DFT results

We ran r2SCAN+rVV10 on Li3TlCl6 in R3 and found that its formation energy is -1.64 eV/atom.
When hexagonal La2O2S in P-3m1 is calculated with r2SCAN+rVV10, the formation energy is -3.50 eV/atom. Experimentally, it has a formation enthalpy of -1724 kJ/mol (powder, average of compiled experimental values).
We ran r²SCAN on Ga2(CN2)3 in R-3c and found that its formation energy is -0.06 eV/atom.
We ran vdW-DF3-opt2 on PbGe2S3 in Cmc2_1 and found that its formation energy is -0.40 eV/atom.
When NaTcO4 in I-42m is calculated with r²SCAN, the formation energy is -1.73 eV/atom.
We ran r2SCAN+rVV10 on KCaBr3 in Cmcm and found that its formation energy is -2.21 eV/atom.
When LuCo2Si2 in I4/mmm is calculated with GGA-PBEsol, the formation energy is -0.88 eV/atom.
When Hg3In2Se5I2 in P1 is calculated with r2SCAN+rVV10, the formation energy is -0.45 eV/atom.
When Li2ZnGe in P6_3/mmc is calculated with r²SCAN, the formation energy is -0.39 eV/atom.
When ZrP2 in Pnma is calculated with r2SCAN+rVV10, the formation energy is -1.11 eV/atom.
When K4Sr2Sb2O in I4/mmm is calculated with r2SCAN+rVV10, the formation energy is -1.21 eV/atom.
We ran r²SCAN on Li4BaCu3 in P-62m and found that its formation energy is 0.13 eV/atom.
When PtCdIn in P4/nmm is calculated with r²SCAN, the formation energy is -0.46 eV/atom.
We ran r2SCAN+rVV10 on TlCaYSe3 in Imm2 and found that its formation energy is -1.77 eV/atom.
When KSbBr2Cl2 in P2/c is calculated with r2SCAN+rVV10, the formation energy is -1.31 eV/atom.
We ran r²SCAN on Be2W2BN5 in R3m and found that its formation energy is -0.92 eV/atom.
When KLi4Sb4 in Immm is calculated with GGA-PBEsol, the formation energy is -0.42 eV/atom.
When Y2Os in I4/mmm is calculated with r²SCAN, the formation energy is -0.24 eV/atom.
When CsSnIBr2 in Pmc2_1 is calculated with r2SCAN+rVV10, the formation energy is -1.25 eV/atom.
We ran r²SCAN on MgRh3SiB in P-62m and found that its formation energy is -0.71 eV/atom.
When LuMoC2 in P6_3/mmc is calculated with r²SCAN, the formation energy is -0.37 eV/atom.
When Be(N3)Cl in P-6 is calculated with r2SCAN+rVV10, the formation energy is -0.44 eV/atom.
We ran r²SCAN on CaRhIn2 in Cmcm and found that its formation energy is -0.63 eV/atom.
We ran r²SCAN on Dy2Sc2S5 in C2/m and found that its formation energy is -2.27 eV/atom.